Benchmark for Co23B6 (Fm-3m)

Lattice constant a
- calculated, r²SCAN: 10.36 Å
- calculated, GGA-PBEsol: 10.27 Å
- calculated, GGA-PBE: 10.41 Å
- experiment: 10.462 Å (diffraction)

Volume
- calculated, r²SCAN: 9.62 Å³/atom
- experiment: 9.87 Å³/atom (diffraction)